formula & symmetry & case & theory & result & observed \\
\hline
CuI3 & R-3m & - & r²SCAN+D4 & width of the hyperbolic range of photon energy 0.56 eV; chroma C* 13; lightness L* 51; redness a* -5; yellowness b* 12; plasmonic quality −ε1/ε2 at 633 nm 0.00 & - \\
NaNbN2 & Cm & - & r2SCAN & volume 12 Å³/atom & - \\
LiInSn2Se4 & C2/m & - & HSE06 & theoretical least direct gap 0.96 eV & - \\
phe-BeP2N4 & - & - & optB86b-vdW & formation energy -0.8 eV/atom & - \\
Li3LuAs2 & P-3m1 & - & r2SCAN & energy above competing phases 4 meV/atom & - \\
B20 CoSi & P213 & - & r²SCAN, at 300 K with vibrations & volume at 300 K with vibrations by r2SCAN 10.64 Å³ per atom & - \\
CaPd2Al2 & I4/mmm & - & r2SCAN & density 5.38 g/cm³; energy above competing phases 53 meV/atom; cohesive energy 4.27 eV/atom; states at Fermi level 0.42 per eV per atom & - \\
Mg2In & P-62m & - & r2SCAN & plasma energy in r2SCAN 6.18 eV; phonon-limited resistivity at 77 K by Ziman's formula in r2SCAN 2.60 μΩ cm; rise of the phonon-limited resistivity with temperature at 300 K in r2SCAN 0.35 % per K; Drude lifetime of the electrons at 300 K in r2SCAN 9.7 fs; ratio of the highest to the lowest resistivity by direction in r2SCAN 1.63; phonon-limited resistivity at 300 K along the best direction in r2SCAN 9.80 μΩ cm & - \\
CsNbO3 & Pbcm & - & r2SCAN & density 4.33 g/cm³; energy above competing phases 108 meV/atom; cohesive energy 5.75 eV/atom & - \\
Sr2Ni5Ge3 & R-3m & - & LDA & magnetic moment 0.0 μB/atom & - \\
BiMgO2Br & Cmcm & - & HSE06 & theoretical band gap 4.2 eV & - \\
LaPt3Cd4 & P4/mmm & - & PBEsol & formation energy -0.5 eV/atom & - \\
Na3TeF & Pm-3m & - & r2SCAN & magnetic moment 0.0 μB/atom & - \\
SrCO3 & R3m & - & r2SCAN & electronic permittivity 2.72; lowest optical vibration at Γ 141 cm⁻¹; highest vibration at Γ, with the longitudinal shift 1562 cm⁻¹; mean frequency of the polar vibrations 184 cm⁻¹ & - \\
LaMn2B6 & Immm & - & PBE & magnetic moment 0.0 μB/atom & - \\
Hg3Tl4Pb3 & P63mc & - & r2SCAN & formation energy 0.0 eV/atom & - \\
SrMg4Sb2Te2 & R-3m & - & optB86b-vdW & density 4.43 g/cm³; energy above competing phases 39 meV/atom & - \\
SrB2S4 & Cc & - & at 0 K, r²SCAN & largest clamped Pockels coefficient r 5.11 pm/V; clamped n³r in the best direction 49.4 pm/V; largest clamped n³r over the permittivity along the field 4.88 pm/V & - \\
RaBaCu4As4 & Cmmm & - & r2SCAN & width of the clear window above the lowest plasmon 0.09 eV; width of the hyperbolic range of photon energy 0.12 eV; chroma C* 6; lightness L* 57; redness a* 3; yellowness b* -5 & - \\
KNaLi12S7 & P-6 & gap: G0W0 & the Bethe-Salpeter equation (on r²SCAN's bands, from G0W0's gap) & theoretical photon energy of the first bright exciton (counted from G0W0's gap) 5.35 eV & - \\
In3Se3Br & P3m1 & - & an optimally tuned hybrid with spin-orbit coupling & theoretical band gap 2.2 eV & - \\
Li5Pt3Sb4 & P-43m & - & r2SCAN & share of sunlight that a flat surface absorbs 31 %; plasmonic quality −ε1/ε2 at 633 nm 2.30; reflectance at 633 nm 80 %; transmittance of daylight through a film 10 nm thick 62 % & - \\
S3O8 & P1 & - & r²SCAN+rVV10 & volume 14 Å³/atom & - \\
Rb2MoO3F2 & Pm & - & r2SCAN & density 3.70 g/cm³; energy above competing phases 3 meV/atom; cohesive energy 4.76 eV/atom & - \\
BaGaSiH & P3m1 & - & r²SCAN+rVV10 & formation energy -0.6 eV/atom & - \\
AlPaMoO7 & R3m & - & r2SCAN & magnetic moment 0.0 μB/atom & - \\
BiSI & Pmmn & - & an optimally tuned hybrid (PBE-based) & tuned share of exact exchange at short range 35.8 %; spread of the Wannier function that it's tuned on 2.46 Å² & - \\
LiB13C2 & Imma & - & r2SCAN & density 2.32 g/cm³; energy above competing phases -19 meV/atom; cohesive energy 6.28 eV/atom & - \\
wurtzite LiF & P63mc & - & PBE0 & theoretical band gap 10.7 eV & LiF (Fm-3m): band gap = 14.2 eV \\
Sc2In6SnC & R-3m & - & r2SCAN & density 6.57 g/cm³; energy above competing phases 80 meV/atom; cohesive energy 3.58 eV/atom; states at Fermi level 0.54 per eV per atom & - \\
HoCd & Pm-3m & - & PBEsol, at 300 K with vibrations & volume at 300 K with vibrations by PBEsol 24.82 Å³ per atom & - \\
LiAcH3 & Pm-3m & - & PBEsol, harmonic & lowest optical phonon at Γ (negative if imaginary) by PBEsol 313 cm⁻¹; highest phonon at Γ without the LO shift by PBEsol 996 cm⁻¹; lowest phonon among the waves that double the cell (negative if imaginary) by PBEsol 57 cm⁻¹; most imaginary phonon (negative, or 0 if there is none) by PBEsol 0 cm⁻¹; top of the phonon spectrum by PBEsol 1093 cm⁻¹; mean phonon frequency by PBEsol 519 cm⁻¹ & - \\